Computed values

Calculations on hcp elemental ruthenium (under biaxial strain of +2.25% in the (10-10) plane, other dimensions fixed) with PBE (remark: without LO-TO splitting) yield an ω_max(Γ) of 213 cm-1.
Calculations on Co3Mn3AsP2 [P-6, hexagonal] with PET-OMat-S (machine-learned potential) yield a formation energy from the elements of -0.52 eV atom⁻¹.
Calculations on vacancy-ordered double perovskite rubidium hexabromoplatinate(IV) [Fm-3m, cubic] (cell parameters taken from K2PtBr6) with GLLB-SC (remark: doubtful) yield a hole eff. mass (directional harmonic avg.) of 1.348 m₀.
With HSE06@PBE, we obtain for YAgSe2 [P3m1, trigonal] a computed Eg of 1.70 eV.
With r2SCAN, we obtain for V3SnIn2O8 [Cc, monoclinic] a magnetic moment of 0.00 μB per atom.
With PBEsol, we obtain for CdZnF4 [Cmmm] (-3% uniaxial strain along [100]) a computed direct band gap of 2.854 eV.
With SevenNet-0 (machine-learned potential), we obtain for Mn2YO4 [C2/c, monoclinic] (-1% (001) biaxial strain) (remark: not the ground state) an atomic volume of 13.3 Å³ per atom.
With PBEsol, we obtain for Al4GaAs5 [R3m, rhombohedral] ([0001] axis strained uniaxially by -1.2%) an atomic volume of 22.7 Å³ per atom.
Calculations on CrB-type calcium monosilicide (under 8 GPa pressure) with PET-OMat-S (machine-learned potential) (remark: without LO-TO splitting) yield an ω_max(Γ) of 438 cm-1. As measured, CaSi (Cmcm) has a highest zone-centre phonon of 355.9 cm⁻¹ (film, micro-Raman at room temperature).
With PET-OMat-S (machine-learned potential), we obtain for WGeSi [I4mm, tetragonal] (+1% (001) biaxial strain) an energy difference ΔE with respect to the unstrained lattice of 3.773 meV per atom and a mean biaxial stress (tension positive) of 4.034 GPa.
Calculations on SnTiPb2O6 [Fm-3m, cubic] with PBE (remark: doubtful: the cell is unstable against strain in DFT) yield an arithmetic mean of the Voigt and Reuss shear moduli of 35.89 GPa, an isotropic Young's modulus in the Voigt–Reuss–Hill (VRH) scheme of 100.1 GPa, an elastic constant C11 of 262.9 GPa, an elastic constant C12 of 106.8 GPa, an elastic constant C44 of 20.06 GPa and a Voigt-Reuss-Hill Poisson ratio ν_VRH of 0.395.
With BLYP+D3, we obtain for Zn3MgO4 [Pmm2, orthorhombic] an atomic volume of 12.5 Å³ per atom.
Calculations on Zn2GeSiN4 [P21, monoclinic] ([001]–[010] shear strain: +4.5%) with r2SCAN yield an average nearest-neighbor distance of 1.840 Å, a shortest bond length from Ge to its first coordination sphere of 1.834 Å and a distance from germanium to the furthest atom in its first coordination sphere of 1.867 Å.
With r2SCAN, we obtain for Cu3Se2 [P4mm] (on the lattice of Cu3Te2) a computed Eg of 0.00 eV.
With PBE, we obtain for TiNbSr2O6 [I4/m, tetragonal] a softest optical mode frequency at q = 0 (negative if unstable) of 27.58 cm-1.
Calculations on Mo3TaS6Se2 [Pm, monoclinic] with GFN1-xTB (tight binding) yield a mean density of states in a window of roughly ±0.4 eV centred on EF of 0.273 states/eV per atom.
Calculations on Sn2PbBaO6 [Pmm2, orthorhombic] (under 4 GPa pressure) with HSE06@PBE yield a computed direct band gap of 3.300 eV.
With MS2, we obtain for BN (boron nitride) [P-6m2, hexagonal] a mean density of states in a window of roughly ±0.2 eV centred on EF of 0.198 states/eV per atom, an average Fermi velocity of 9.115 10⁵ m/s and an energy difference ΔE with respect to the wurtzite phase of 2681 meV per atom.
With PBE, we obtain for LiMnO2 (lithium manganese dioxide) [P2/c, monoclinic] (under 4 GPa pressure) an atomic volume of 9.0 Å³ per atom. In experiments on LiMnO2 (Pmmn) at ambient pressure, the volume is 9.23 Å³/atom (diffraction).
Calculations on beta-stannous selenide [Cmcm, orthorhombic] with rev-vdW-DF2 yield a density of 6.127 g/cc, an average nearest-neighbor distance of 2.741 Å, a lattice parameter a of 4.265 Å, a b lattice parameter of 11.76 Å, a lattice parameter c of 4.274 Å and a mean distance between the tin site and the 5 closest atoms of 2.968 Å. When SnSe (orthorhombic, Pnma) is measured, the density is 6.18 g/cm³.
Calculations on MoV2N3 [Immm, orthorhombic] (cell parameters taken from Ti2MoN3) with r2SCAN (remark: doubtful) yield a magnetic moment of 0.33 μB per atom.
With LDA, we obtain for CdAg7 [Cmmm, orthorhombic] (-1% (010) biaxial strain) an atomic volume of 16.4 Å³ per atom.
Calculations on Ag2TaNbO6 [R3] with HSE06 yield a computed Eg of 3.41 eV.
With HSE06@PBE, we obtain for SiO2 [I4/mmm] (-2% uniaxial strain along [100]) a computed Eg of 7.20 eV. When unstrained SiO2 (amorphous, fused silica) is measured, the band gap is 9.0 eV (298 K).
Calculations on Ni2PAs [Amm2] (Amm2 order with 61% unlike pairs) with PBEsol yield an atomic volume of 13.0 Å³ per atom.
Calculations on Ti3HfO8 [P2, monoclinic] ([001] axis strained uniaxially by +2%) with PBEsol yield an energy difference ΔE with respect to the unstrained lattice of 3.192 meV per atom and a uniaxial normal stress (compression negative) of 4.992 GPa.
With PBEsol, we obtain for FeB (iron monoboride) [Pnma, orthorhombic] (under uniaxial strain of -4.5% in the [100] direction, other dimensions fixed) an average nearest-neighbor distance of 1.935 Å, a shortest bond length from Fe to its first coordination sphere of 2.075 Å and a distance from iron to the furthest atom in its first coordination sphere of 2.114 Å.
With PET-OMat-S (machine-learned potential), we obtain for HfTaCN [P3m1, trigonal] a softest optical mode frequency at q = 0 (negative if unstable) of 97.60 cm-1.
With PET-OMat-S (machine-learned potential), we obtain for cubic perovskite calcium manganese oxide (under 2.5 GPa pressure) an arithmetic mean of the Voigt and Reuss shear moduli of 99.60 GPa, an isotropic Young's modulus in the Voigt–Reuss–Hill (VRH) scheme of 245.0 GPa, a Voigt-Reuss-Hill Poisson ratio ν_VRH of 0.230, an isotropic aggregate VP of 8.021 km s⁻¹, an isotropic aggregate VS of 4.751 km s⁻¹ and a θD from the mean sound velocity of 709.6 K. In experiments on CaMnO3 (Pnma) at ambient pressure, the Debye temperature is 490 K (calorimetric, from low-temperature T^3 term, 3 to 10 K).
Calculations on MgLi6I8 [Fm-3m, cubic] with PBEsol yield a density of 4.361 g/cc, an average nearest-neighbor distance of 2.932 Å, a lattice parameter a of 11.81 Å and a first-shell ⟨d⟩ at the I site of 2.946 Å.
With LDA (VWN), we obtain for L12 PtFe3 [Pm-3m, cubic] a computed Eg of 0.00 eV.
Calculations on Si2CGe [Pm, monoclinic] (-0.75% (001) biaxial strain) with PBE yield a mean density of states in a window of roughly ±0.4 eV centred on EF of 0.117 states/eV per atom, an energy difference ΔE with respect to the unstrained lattice of 1.548 meV per atom and a mean biaxial stress (tension positive) of -2.107 GPa.